compound & symmetry & method & result & expt. \\
\hline
triclinic C$_{15}$H$_{17}$N$_{3}$O$_{2}$S & P$\bar{1}$, triclinic & r2SCAN+rVV10 & volume 9 Å³ per atom & - \\
Ti3NbGa2C2 & P3m1 & DFT-r2SCAN & elastic constant (C11) 329 GPa; elastic constant (C12) 80.7 GPa; elastic constant (C13) 87.0 GPa; elastic constant (C33) 288 GPa; elastic constant (C44) 120 GPa; elastic constant (C14) -4.7 GPa & - \\
monoclinic CH$_{6}$N$_{8}$O$_{5}$ & P2$_{1}$/m, monoclinic & r2SCAN+rVV10 & volume 9 Å³ per atom & volume = 9.95 Å³/atom (100 K, diffraction) \\
Ra2CeUO6 & Fm-3m & r2SCAN+U & mean Bader basin volume (Ra) 28.6 Å³; mean Bader basin volume (Ce) 17.1 Å³; mean Bader basin volume (U) 14.9 Å³; mean Bader basin volume (O) 15.6 Å³ & - \\
tetragonal Hf$_{2}$NbFe & P4/mmm, tetragonal & DFT-r2SCAN & log moment slope with log volume 2.81; hydrostatic bulk modulus 138 GPa & - \\
Bi2CdNpO8 & Cmmm & DFT-r2SCAN & states at Fermi level with spin-orbit coupling 0.12 per eV per atom & - \\
tetragonal BiFeTaO$_{6}$ & P4$_{2}$nm, tetragonal & r2SCAN+U & electrons per atom (filled shells, Ta 5d) 2.3; band centre from the Fermi level (filled shells, Ta 5d) -4.62 eV; electrons per atom (filled shells, O 2p) 5.0; band centre from the Fermi level (filled shells, O 2p) -3.46 eV & - \\
monoclinic Na$_{2}$Rh$_{2}$SnO$_{6}$ & C2/m, monoclinic & DFT-r2SCAN & field gradient Vzz (Sn) 10.4 ×10²¹ V/m²; field gradient's asymmetry (Sn) 0.32 & - \\
monoclinic Rb$_{2}$KGdI$_{6}$ & C2, monoclinic & r2SCAN+rVV10 & volume 49 Å³ per atom & - \\
orthorhombic Ti$_{5}$AgZn$_{6}$ & Immm, orthorhombic & DFT-r2SCAN & states at the Fermi level per eV per atom of its element (Ti 3d) 0.96; states at the Fermi level per eV per atom of its element (Ag 4d) 0.085; states at the Fermi level per eV per atom of its element (Zn 3d) 0.014 & - \\
triclinic RbLaGe$_{2}$Cl$_{8}$ & P$\bar{1}$, triclinic & r2SCAN+rVV10 shifted to the HSE06 gap & onset of direct absorption at 1 per μm 4.59 eV; calculated onset above band gap 0.13 eV; onset of direct absorption at 10 per μm 4.69 eV; direct absorption at 589 nm 0.00 per μm; efficiency of an ideal solar cell 0.5 μm thick by direct absorption 0.0 % & - \\
orthorhombic YAuOS & P222$_{1}$, orthorhombic & DFT-r2SCAN & mean electron mass 1.00 electron masses & - \\